Simulation summary

| Crystal | Symmetry | Functional | Calculated E$_{g}$ [eV] | measured |
|---|---|---|---|---|
| Lu4Zr3O12 | R3 | r2SCAN | 4.44 | - |
| Mn3GaH | P4mm | r2SCAN | 0.00 | - |
| Tl$_{2}$TiS$_{3}$ | #11 | HSE06 | 0.96 | - |
| K$_{2}$LiFe$_{3}$P$_{4}$ | #72 | r2SCAN+rVV10 | 0.19 | - |
| Ra$_{2}$BaPoO$_{6}$ | #148 | HSE06 | 3.54 | - |
| GdFeO3-type LaVO$_{3}$ | - | r2SCAN+U | 1.36 | optical gap 1.0 eV (indirect absorption edge, approximate) |
| LiAlSiS4 | Pc | HSE06 | 4.52 | - |
| NaBiO$_{2}$ | #9 | rev-vdW-DF2 | 1.26 | - |
| LiRhTiO$_{4}$ | #26 | r2SCAN | 0.96 | - |
| ReBr$_{2}$Cl$_{2}$ | #43 | HSE06 | 2.11 | - |
| RbTlPbO$_{2}$ | #12 | HSE06 | 1.68 | - |
| Cs$_{2}$GeIF$_{5}$ | #174 | DD-r2SCANH with spin-orbit coupling | 6.17 | - |
| Cr2O3F | Amm2 | HSE06 | 0.77 | - |
| ZrVCrAl | F-43m | r2SCAN+rVV10 | 1.21 | - |
| UOsIrSi2 | P4/nmm | r2SCAN | 0.00 | - |
| Co9P | P4/m | r2SCAN | 0.00 | - |
| Li3Ni2F9 | P1 | r2SCAN+U | 0.77 | - |
| CaZnSe2 | I-42d | HSEsol | 2.59 | - |
| FeMoO(PO4) | C2/c | r2SCAN+U | 3.08 | - |
| LuHfCo$_{6}$B$_{4}$ | #191 | r2SCAN | 0.00 | - |
| 2H-WSe2 | P63/mmc | HSE06 | 1.53 | band gap 1.2 eV (2H) |
| V$_{2}$InC | #194 | r2SCAN | 0.00 | - |
| α-MoCl$_{4}$ | #12 | r2SCAN+U+rVV10 | 0.69 | - |
| MnTe2 | Fd-3m | PBE | 0.00 | - |